Simulation summary

[optB86b-vdW] Sr2PdAl [R3m]: enthalpy of formation = -0.47 eV atom⁻¹
[r²SCAN] MgNi₂Sn [P6₃/mmc], non-spin-polarized: enthalpy of formation = -0.20 eV atom⁻¹
[r²SCAN] Zr5Sn3S [P63/mcm]: enthalpy of formation = -0.98 eV atom⁻¹
[r²SCAN] U₃Pt₃Sb₄ [I4̄3d]: enthalpy of formation = -0.88 eV atom⁻¹
[r²SCAN] Ho4Pd3AgAs4 [Pm]: enthalpy of formation = -1.19 eV atom⁻¹
[r2SCAN+rVV10] K₄HfTe₄ [P4₂/nmc]: enthalpy of formation = -1.20 eV atom⁻¹
[revTPSS] half-Heusler DyPtBi: enthalpy of formation = -0.99 eV atom⁻¹
[r²SCAN] Bi₂SbTe₃ [P3̄m1]: enthalpy of formation = -0.22 eV atom⁻¹
[r2SCAN+rVV10] B1 CsI: enthalpy of formation = -1.76 eV atom⁻¹; vs observed: CsI (B2, Pm-3m): formation enthalpy -346.6 kJ/mol (298.15 K)
[r²SCAN] KNaSiF₆ [Pnma]: enthalpy of formation = -3.38 eV atom⁻¹
[GGA-PBEsol] HfMn3 [P3m1]: enthalpy of formation = -0.14 eV atom⁻¹
[r²SCAN] Ta₆C₅ [C2/m]: enthalpy of formation = -0.72 eV atom⁻¹
[r2SCAN+U] 2H-SrNiO₃: enthalpy of formation = -1.85 eV atom⁻¹
[DFT-LDA] Ti₂Si [I4/mcm]: enthalpy of formation = -0.72 eV atom⁻¹
[r²SCAN] Zr₆N [P3̄m1]: enthalpy of formation = -0.55 eV atom⁻¹
[HSE] LiNbO3-type MgTiO3 [R3c]: enthalpy of formation = -3.07 eV atom⁻¹; vs observed: MgTiO3 (R-3): formation enthalpy -1570 kJ/mol (298 K, Kubaschewski's thermochemical tables)
[r²SCAN] β-Ga₂Se₃: enthalpy of formation = -0.70 eV atom⁻¹; vs observed: Ga2Se3 (phase not stated): formation enthalpy -406 kJ/mol (298 K, emf cell)
[r2SCAN+rVV10] Ce₂MgNi₂ [P4/mbm]: enthalpy of formation = -0.22 eV atom⁻¹
[GGA-PBEsol] Sc8As4S3 [C2/m]: enthalpy of formation = -1.56 eV atom⁻¹
[HSE] RbPt₂S₃ [R3̄m]: enthalpy of formation = -0.83 eV atom⁻¹
[r²SCAN] Ti₃SnN₂ [P6₃/mmc]: enthalpy of formation = -1.41 eV atom⁻¹
[r²SCAN] SrInP [Pnma]: enthalpy of formation = -0.91 eV atom⁻¹
[r²SCAN] Zr₄BN₃ [Pm3̄m]: enthalpy of formation = -1.67 eV atom⁻¹
[r²SCAN] AuBe5-type UNi₅: enthalpy of formation = -0.21 eV atom⁻¹; vs observed: formation enthalpy -237.2 kJ/mol (295 K, solution calorimetry in liquid aluminium)